DFT results

Task: estimate the GW (G₀W₀@PBE) result for zirconium(IV) oxide (ZrO2) (P4_2/nmc, #137) (uniaxial strain ε = +2.4% along [110]).
Answer: calculated direct band gap 5.430 eV
Measurements on ZrO2 (tetragonal, P42/nmc) find a smallest direct gap of 5.87 eV (film, nanostructure, 5 nm layers in Al2O3 nanolaminate, Al2O3 absorption subtracted, optical transmission and reflection).

Q: What does DFT (PBEsol) give for C8 Si7 Sn1 (Cm, #8) ((001)-plane biaxial strain: +1%)?
A: The volume per atom is 11 Å³/atom.

Task: estimate the rev-vdW-DF2 result for gamma-phosphorus(V) nitride.
Answer: volume per atom 9 Å³/atom
In experiments on P3N5 (Imm2), the volume is 9.25 Å³/atom (diffraction).

Task: estimate the HSE06@PBE result for wurtzite GaP (P63mc) (+1.5% biaxial strain in the (0001) plane).
Answer: calculated energy gap 1.8 eV
As measured, GaP (P63mc) has a band gap of 2.19 eV (nanostructure, film, 10 K, photoluminescence excitation).

Q: What does DFT-LDA give for Ga1 In1 N2 (Cm, #8)?
A: The volume per atom is 13 Å³/atom.

Q: What does DFT (PBEsol) give for Au1 Li1 Mg1 Sn1 (F-43m, #216)?
A: The DOS near EF (about ±0.2 eV) is 0.175 states/eV per atom, the avg. Fermi velocity vF is 7.955 10⁵ m/s, the isotropic shear modulus μ (Hill approximation) is 19.53 GPa, the VRH-averaged elastic modulus E is 53.63 GPa, the elastic modulus C11 is 76.90 GPa and the elastic modulus C12 is 66.85 GPa.

Q: What does PBE+U give for LiNiI3O9 (P-1)?
A: The largest atomic spin magnetic moment is 1.800 μB.

Q: What does DFT (r2SCAN) give for diniobium pentoxide (Nb2O5) (Pbam, #55) (+1% [010] uniaxial strain, lateral dimensions fixed) (remark: doubtful: two programs disagree under PBEsol)?
A: The electron effective mass m* is 1.03 m_e.
As measured, Nb2O5 (α) has an electron mass of 4 m_e (oxygen-deficient, n-type, Seebeck effect).